Computed values

Q: What does HSE06@PBE give for a sheet of In3GaTe4 (+0.75% uniaxial strain along a shortest lattice vector)?
A: The ionization potential is 5.70 eV.

Q: What does PBEsol give for InSbF6 (C2/m, no. 12)?
A: The ΔEf is -2.39 eV/atom.

Task: estimate the HSE06+D3 result for Ga5Al3TeSe7 (P3m1, no. 156) (at 6 GPa).
Answer: cell parameter a 3.678 Å, c 30.43 Å, mass density 5.169 g/cc, mean nearest-neighbour (NN) spacing 2.416 Å, minimum distance from Se to its nearest neighbors 2.403 Å and maximum distance from Se to its first-shell neighbors 2.419 Å

Task: estimate the optPBE-vdW result for NbV3Se6Te2 (P3m1, no. 156).
Answer: magnetic moment per atom 0.23 Bohr magnetons per atom

Task: estimate the LDA result for rocksalt yttrium monoselenide (uniaxial strain ∥ [001]: +1.6%, transverse dimensions constant).
Answer: density of states N(E) averaged over approximately EF ± 0.2 eV 0.487 states/eV per atom, average vF 8.479 10⁵ m/s, strain energy Es 3.857 meV/atom and longitudinal stress in uniaxial tension (+) or compression (−) 3.357 GPa

Task: estimate the LDA result for C14H4Te12 (P-1, no. 2) (at 4.5 GPa).
Answer: density of states N(E) averaged over approximately EF ± 0.4 eV 0.129 states/eV per atom

Q: What does SCAN give for hafnium molybdate (HfMo2O8) (P-3m1, no. 164)?
A: The electron band mass is 0.86 m₀.

Q: What does r²SCAN-L give for Mn2AlGaN (P4/mmm)?
A: The magnetic moment per atom is 1.02 Bohr magnetons per atom.

Task: estimate the r2SCAN result for Zn2HfSiO6 (R3, no. 146).
Answer: mass density 7.116 g/cc, mean nearest-neighbour (NN) spacing 1.868 Å, cell parameter a 5.059 Å, c 27.38 Å and ⟨d⟩ from the Si site to its 6 NNs 1.838 Å

Task: estimate the HSE06 result for YbLa2O4I (P4/mmm, no. 123) ((001) biaxial strain, ε = +3%).
Answer: atomic volume 20.3 Å3/atom

Task: estimate the rev-vdW-DF2 result for Nb2Ti3S2Se8 (P3m1, no. 156).
Answer: density of states N(E) averaged over approximately EF ± 0.4 eV 0.442 states/eV per atom

As measured, GaP (F-43m) has a shear modulus of 56 GPa (polycrystal, 298 K) and a Young's modulus of 139 GPa (polycrystal, 298 K).
Task: estimate the PBEsol result for rocksalt gallium phosphide.
Answer: density of states N(E) averaged over approximately EF ± 0.2 eV 0.525 states/eV per atom, average vF 8.376 10⁵ m/s, Hill shear modulus 32.31 GPa, Hill-averaged Young's modulus 87.56 GPa, elastic stiffness coefficient c11 189.0 GPa and elastic stiffness coefficient c12 56.39 GPa

Q: What does PBEsol give for HfPdPb (F-43m, no. 216)?
A: The wavenumber of the lowest-lying optical phonon at the Brillouin zone centre (negative if imaginary) is 127.8 cm^-1 and the birefringence (ne − no) is 0.000.

Task: estimate the MGGAC result for AlB2-type titanium diboride (P6/mmm, no. 191) (remark: doubtful).
Answer: RI at 589 nm 3.359

Task: estimate the rev-vdW-DF2 result for Ga6Se5S (P3m1, no. 156).
Answer: Hill shear modulus 18.72 GPa, Hill-averaged Young's modulus 46.53 GPa, elastic stiffness coefficient c11 93.33 GPa, elastic stiffness coefficient c12 23.77 GPa and elastic stiffness coefficient c13 11.16 GPa

Q: What does PBEsol give for La2NSeF (C2/m, no. 12)?
A: The electron band mass is 0.86 m₀.

In the lab, MgMnF6 (LiSbF6 type, R-3) shows a density of 3.39 g/cm³ (X-ray density).
Task: estimate the PBEsol result for MgMnF6 (Fm-3m, no. 225) (magnetic configuration: parallel).
Answer: cell parameter a 7.568 Å, mass density 2.961 g/cc and mean nearest-neighbour (NN) spacing 1.823 Å

Task: estimate the PBEsol+D3(BJ) result for C50H60N4S2 (P-1, no. 2) (at 4 GPa).
Answer: calculated band-gap energy 0.71 eV

Q: What does r²SCAN+D3(BJ) give for CH7N7O4 (Pc, no. 7) ((001) biaxial strain, ε = -1%) (remark: doubtful)?
A: The directionally averaged hole effective mass (harmonic mean) is 4.361 m₀.

Task: estimate the PET-OMat-S (machine-learned potential) result for Zr2N2Te (Immm, no. 71) ((001) biaxial strain, ε = +3%).
Answer: atomic volume 20.6 Å3/atom

When Li2HfF6 (P-31m) at ambient pressure is measured, the volume is 11.06 Å³/atom (293 K, diffraction).
Task: estimate the HSE06 result for lithium hexafluorohafnate (Li2HfF6) (P-31m, no. 162) (at 6 GPa).
Answer: atomic volume 10.2 Å3/atom

Task: estimate the vdW-DF-C09 result for elpasolite cesium silver bismuth chloride ((001) biaxial strain, ε = -0.75%).
Answer: strain energy Es 0.717 meV/atom and mean in-plane stress σ∥ (positive = tensile) -0.521 GPa

Task: estimate the HSE06 result for AgSnBi (I4mm) (remark: doubtful).
Answer: average vF 11.30 10⁵ m/s

Task: estimate the rSCAN result for PbSbNO2 (P4/mmm).
Answer: atomic volume 13.2 Å3/atom